First-principles data

DFT-PBE predicts that hexagonal lutetium (P63/mmc, no. 194) has a spin magnetic moment μS on the lutetium atom of 0.00 μ_B.
DFT (LDA) predicts that orthorhombic Cu3Bi6S10I (Pnma, no. 62) has a ΔEf of -0.4 eV per atom.
DFT-PBEsol gives chalcopyrite AgGaS2 (I-42d) a longitudinal sound speed of 4.61 km/s, a shear wave velocity of 2.14 km/s and a T_Debye of 258 K. As measured, it has a Debye temperature of 255 K (T -> 0 K).
MS2 predicts that monoclinic molybdenum sesquisulfide (P21/m, no. 11) has a magnetization M of 0.0 μB per atom.
DFT-PBEsol predicts that brown phase CuNd2BaO5 has a mean atomic volume of 14 Å3/atom. When it is measured, the volume is 14.52 Å³/atom (diffraction).
r2SCAN+D3 predicts that CTGS (CTGS) has a lattice parameter a of 8.068 Å and a unit-cell edge length c of 4.967 Å. When Ca3Ga3TaSi2O14 (P321) is measured, a = 8.107, c = 4.982 Å (single crystal, single-crystal X-ray diffraction).
DFT-PBEsol predicts that zircon-type LuVO4 (I41/amd) (remark: without LO-TO splitting) has a highest optical phonon frequency at Γ of 906 cm⁻¹. Experiment gives it a highest zone-centre phonon of 901 cm⁻¹ (Raman).
DFT (r2SCAN) predicts that gamma-CuTi-type AgTi has a lattice parameter a of 2.898 Å and a unit-cell edge length c of 8.160 Å. Experiment gives it a = 2.903 Å.
r2SCAN+rVV10 gives β-magnesium molybdate (C2/m, no. 12) a lattice parameter a of 10.253 Å, a cell length b of 9.233 Å, a unit-cell edge length c of 7.027 Å and a unit-cell angle β of 107.36 deg.
DFT (r2SCAN) gives monoclinic Ba2B6O13H4 (P21, no. 4) a computed Eg of 6.1 eV.
DFT (r2SCAN) predicts that Rb2ZrF6 (P-3m1) has a cohesive energy of 5.06 eV per atom.
revPBE predicts that CdI2-type germanium diiodide (remark: it relaxed far from the starting structure) has a ΔEf of -0.3 eV per atom. In experiments on GeI2 (P-3m1), the formation enthalpy is -88.002 kJ/mol (298 K).
r2SCAN+D3 gives tetragonal potassium azide (I4/mcm, no. 140) a lattice parameter a of 6.066 Å and a unit-cell edge length c of 6.920 Å. Experimentally, KN3 (I4/mcm) has a = 6.091, c = 7.056 Å (body-centred tetragonal).
r2SCAN+rVV10, with HSE06's ε∞ predicts that ErFeO3 orthoferrite has a low-frequency dielectric constant of 27.
AFQMC predicts that rock salt silver bromide (Fm-3m, no. 225) (structure from r2SCAN relaxation) (remark: in a supercell of 8 atoms, carried to the infinite crystal by the RPA) has a mean atomic volume of 24 Å3/atom. Experimentally, it has a volume of 24.04 Å³/atom (diffraction).
revPBE gives trigonal titanium dibromide (P-3m1, no. 164) a ΔEf of -1.1 eV per atom. As measured, it has a formation enthalpy of -405.85 kJ/mol (298 K).
BEEF-vdW gives A15 IrNb3 a mean atomic volume of 17 Å3/atom. In the lab, it shows a volume of 16.89 Å³/atom (diffraction).
optB88-vdW predicts that delta-NaAsSe2 has a ΔEf of -0.6 eV per atom.
LAK predicts that chalcopyrite ZnSnAs2 (I-42d) has a bulk modulus B0 of 57 GPa.
rev-vdW-DF2 predicts that tetragonal NiMn (P4/mmm, no. 123) has a mean atomic volume of 11 Å3/atom. When it is measured, the volume is 11.89 Å³/atom (diffraction).
hybrid DFT (HSE06) gives orthorhombic lithium magnesium phosphate (Pnma, no. 62) a computed Eg of 7.6 eV.
DFT-PBE predicts that A15 vanadium-gallium has a spin magnetic moment μS on the vanadium atom of 0.17 μ_B.
hybrid DFT (HSE06) predicts that fluorite-type lanthanum dihydride (Fm-3m, no. 225) has a mean atomic volume of 15 Å3/atom. In the lab, it shows a volume of 15.09 Å³/atom (diffraction).
B3LYP gives CdSiP2 (I-42d) a computed smallest valence-to-conduction band separation at the same k-point of 2.67 eV. As measured, CdSiP2 (I-42d) has a smallest direct gap of 2.75 eV (chalcopyrite, 300 K, A, B, C transitions unresolved, electroreflectance).
RPBE gives brownmillerite Co2Sr2O5 (Ima2, no. 46) a spin magnetic moment μS on the cobalt atom of 2.46 μ_B and a spin magnetic moment μS on the oxygen atom of 0.33 μ_B. Experiment gives Co2Sr2O5 (Ima2) an ordered moment of 3.12 μB (for Co, give or take 0.13, the larger of two, on the octahedral site, at 10 K, by neutron diffraction, on a powder).
BLYP predicts that klockmannite copper(II) selenide has a computed Eg of 0.0 eV.
hybrid DFT (HSE06) predicts that tetragonal Pb2RbBr5 (I4/mcm, no. 140) has a computed smallest valence-to-conduction band separation at the same k-point of 4.16 eV. In experiments on it, the optical gap is 3.51 eV (tetragonal layered, powder, optical absorption spectroscopy).
B3LYP gives orthorhombic indium(I) iodide (Cmcm, no. 63) (remark: it relaxed far from the starting structure) a computed smallest valence-to-conduction band separation at the same k-point of 3.42 eV.
revPBE+D3 gives Ti2GeC MAX phase a longitudinal sound speed of 7.66 km/s, a shear wave velocity of 4.63 km/s and a T_Debye of 652 K. Measurements on Ti2GeC (P63/mmc) find a Debye temperature of 728 K (211 MAX phase, from elastic constants).
BEEF-vdW, Reuss's bound, as under hydrostatic pressure predicts that calcite calcium carbonate has a bulk modulus B0 of 68 GPa. Experiment gives CaCO3 (R-3c) a bulk modulus of 73.3 GPa (295 K, Voigt-Reuss-Hill average of measured elastic constants).
optB88-vdW predicts that D023 hafnium trialuminide (I4/mmm, no. 139) has a ΔEf of -0.4 eV per atom. In the lab, it shows a formation enthalpy of -148 kJ/mol (powder, 300 K, high-temperature direct drop calorimetry).
optB86b-vdW predicts that antifluorite beryllium carbide has a lattice parameter a of 4.325 Å. Experimentally, it has a = 4.339 Å (cubic).